AlPO4 [I-4], -2.25% biaxial strain in (001), no Poisson relaxation / optB88-vdW / effective mass of electrons: 0.55 m₀
GePb3C3Sn [Pm], -2% biaxial strain in the (100) plane / PBE / V/N: 22 Å³ per atom
Ga2Al3N4As [R3m] / MACE-MPA-0 (machine-learned potential) / V/N: 13 Å³ per atom
Ti-Ta-Co compound TiTaCo6 [P4/mmm] / EAM (force field) / arithmetic mean of the Voigt and Reuss shear moduli: 67.95 GPa / aggregate Young's modulus Y (VRH): 181.6 GPa / elastic modulus C11: 236.8 GPa / elastic modulus C12: 167.0 GPa / elastic modulus C13: 157.0 GPa / elastic modulus C33: 230.7 GPa
cubic perovskite LaAlO3, biaxial ε_∥ = -3%, (110) plane / PET-OMat-S (machine-learned potential) / V/N: 11 Å³ per atom; vs measured: unstrained LaAlO3 (Pm-3m): volume = 11.11 Å³/atom (diffraction)
Nb / EAM (force field) / E − E(P6/mmm): -167.3 meV per atom
SnReS3Se [P3m1] / PBEsol / DOS within ~0.2 eV of E_F: 0.467 states/eV per atom / spin polarization around the Fermi energy: 62.02 % / maximum spin magnetic moment on a single atom: 0.713 Bohr magnetons
V-Ni-Cu compound VNiCu [Imm2], +3% [001] uniaxial strain / WC / density of states at the Fermi energy: 0.693 states/eV per atom / average Fermi velocity: 3.350 10⁵ m/s
LiBiPb2O6 (lithium bismuth lead oxide) [R3], biaxial ε_∥ = -1%, (0001) plane / HSE06@PBE (remark: doubtful: the step to a band edge, which was taken from another method's bands, may not hold here) / calculated energy gap: 1.4 eV
HfZrSe2Te2, 2D form, uniaxially strained by +1.5% along a shortest lattice vector / PBE / transverse in-plane strain ε_trans: -0.287 %
ordered Sn0.25Si0.75O2 [C2/m] / PBEsol (remark: without LO-TO splitting) / highest phonon wavenumber at q = 0 (without LO–TO splitting): 870 cm⁻¹
Pd9Al2Ge (palladium aluminum germanide) [P-3m1] / SevenNet-l3i5 (machine-learned potential) (remark: without LO-TO splitting) / highest phonon wavenumber at q = 0 (without LO–TO splitting): 237 cm⁻¹
body-centered cubic Ag / LAK / DOS within ~0.2 eV of E_F: 0.271 states/eV per atom / average Fermi velocity: 14.82 10⁵ m/s
CSi5 [C2/m] / PBEsol / enthalpy of formation: 0.1 eV per atom
MoTe2 (molybdenum telluride), 2D form, strained +1.2% along both in-plane axes / PBE / mean NN distance: 2.738 angstrom / z_max − z_min of the atomic positions: 3.582 angstrom / distance from tellurium to the closest atom in its first coordination shell: 2.738 angstrom / maximum first-shell Te–neighbour separation r_max: 2.738 angstrom
wurtzite CdTe / PBEsol / arithmetic mean of the Voigt and Reuss shear moduli: 14.10 GPa / aggregate Young's modulus Y (VRH): 38.05 GPa / elastic modulus C11: 61.85 GPa / elastic modulus C12: 34.70 GPa / elastic modulus C13: 28.17 GPa; vs measured: CdTe (F-43m): shear modulus = 13.9 GPa (polycrystal), Young's modulus = 35.9 GPa (ceramic, 298 K, hot pressed)
chalcopyrite AgGaS2, relaxed from the Cc phase / PBE / E − E(I-42d): -0.010 meV per atom
Ga3AlAsSb3 [P3m1], biaxial ε_∥ = -1%, (10-10) plane / MACE-MPA-0 (machine-learned potential) / elastic strain energy: 1.830 meV per atom / average in-plane normal stress (+ tensile, − compressive): -1.044 GPa
MgSnS2 [P4/mmm] / PBEsol / lowest zone-center optical phonon frequency (negative if imaginary): 98.06 cm⁻¹
Na2AgNiF6 (sodium silver nickel fluoride) [P2_1/c] / PBE+U / enthalpy of formation: -2.3 eV per atom
KAgTe (potassium silver telluride) [P4/nmm], +1.5% [100] uniaxial strain / PBEsol / unit-cell edge length c: 7.822 angstrom / calculated density: 5.154 g/cm³ / mean NN distance: 3.082 angstrom / distance from tellurium to the closest atom in its first coordination shell: 2.879 angstrom / maximum first-shell Te–neighbour separation r_max: 2.905 angstrom / average strain perpendicular to the loading direction: -0.344 %
ordered GaP0.875Sb0.125 [Cm], uniaxially strained by +4.5% along [010], zero transverse strain / PBE (remark: doubtful: the gap is so narrow that the bands may be inverted) / direction-averaged hole mass m_h (harmonic mean): 0.206 m₀
Cd2Sc2InGaO8 [C2/m], biaxial ε_∥ = -2%, (010) plane / SCAN / calculated direct band gap: 2.277 eV
Sn2S2SeTe, 2D form / HSE06 (remark: doubtful: the step to a band edge, which was taken from another method's bands, may not hold here) / ionization potential: 5.3 eV